{"formula": "WS2", "case": "2D sheet", "xc": "rSCAN", "remark": "without LO-TO splitting", "highest zone-center phonon frequency [cm-1]": 440}
{"formula": "delta-MoN", "sg": "P63mc", "case": "-1% biaxial strain in the (0001) plane", "xc": "PBE", "strain normal to the (0001) plane [%]": 0.591}
{"formula": "tetragonal Si2CGe", "sg": "P-4m2", "case": "-2% uniaxial strain along [100]", "xc": "PBE", "density of states within about 0.2 eV of the Fermi level [states/eV per atom]": 0.176, "uniaxial stress, positive in tension [GPa]": -0.248}
{"formula": "WTe2", "case": "2D sheet", "xc": "PBE", "mean in-plane Young's modulus of the sheet [N/m]": 87.36}
{"formula": "cubic LaAlO3", "sg": "Pm-3m", "case": "at 12 GPa", "xc": "PBEsol+D3", "volume [Å³/atom]": 10, "experimental value": "LaAlO3 (Pm-3m) at ambient pressure: volume 11.11 Å³/atom (diffraction)"}
{"formula": "SnBiSbTe4", "case": "sheet, +3% uniaxial strain in its plane, at right angles to a shortest lattice vector, other dimensions held", "xc": "PBEsol", "hole mass (harmonic mean over directions) [m_e]": 0.401}
{"formula": "antiperovskite Fe3ZnC", "xc": "PBEsol", "formation energy [eV/atom]": 0.0}
{"formula": "LaHg2", "sg": "P6/mmm", "case": "-2% biaxial strain in the (0001) plane", "xc": "r2SCAN", "remark": "without LO-TO splitting", "highest zone-center phonon frequency [cm-1]": 127}
{"formula": "CdGa2S4", "sg": "Fd-3m", "case": "on the lattice of CdIn2S4", "xc": "HSE06", "theoretical band gap [eV]": 1.6, "experimental value": "unstrained CdGa2S4 (I-4): band gap 3.44 eV (298 K, direct; nature of gap disputed, absorption)"}
{"formula": "orthorhombic MnFePtNi", "sg": "Pmmm", "xc": "PBE", "net magnetic moment [μB/atom]": 1.8}
{"formula": "monoclinic KFeTe2", "sg": "C2/c", "case": "-1.5% biaxial strain in the (010) plane", "xc": "HSE06", "remark": "doubtful: it includes the strain energy of another functional's geometry", "energy relative to the unstrained cell [meV/atom]": 8.847}
{"formula": "trigonal HfMoN2", "sg": "P-3m1", "xc": "PBE", "remark": "doubtful", "density of states within about 0.2 eV of the Fermi level [states/eV per atom]": 0.285, "mean Fermi velocity [10⁵ m/s]": 3.461}
{"formula": "cubic Cu8O2SeS", "sg": "F-43m", "case": "-1% biaxial strain in the (001) plane", "xc": "PBEsol", "density [g/cm³]": 5.534, "mean distance to the nearest neighbour [Å]": 1.888, "shortest distance from O to its first shell of neighbours [Å]": 1.809, "longest distance from O to its first shell of neighbours [Å]": 1.861, "strain normal to the (001) plane [%]": 1.850}
{"formula": "HfN", "sg": "P63mc", "xc": "PBEsol", "volume [Å³/atom]": 14, "experimental value": "HfN (Fm-3m): volume 11.53 Å³/atom (diffraction)"}
{"formula": "TiSiC2", "sg": "R3m", "xc": "PBEsol", "remark": "without LO-TO splitting", "highest zone-center phonon frequency [cm-1]": 753}
{"formula": "tetragonal Ca5OS4", "sg": "I4/mmm", "xc": "MACE-MPA-0 (machine-learned potential)", "volume [Å³/atom]": 22}